Q: What does optB86b-vdW give for HfZr₂O₆ in P3̄m1, #164 (pressurized to 4 GPa)?
A: The average electron effective mass is 0.89 m_0.

In experiments on In0.5Ga0.5P (alloy, F-43m), the electron mass is 0.092 m_e (film, optically detected cyclotron resonance).
Q: What does PBE+D3 give for ordered In₀.₅Ga₀.₅P in Cm, #8?
A: The average electron effective mass is 0.08 m_0.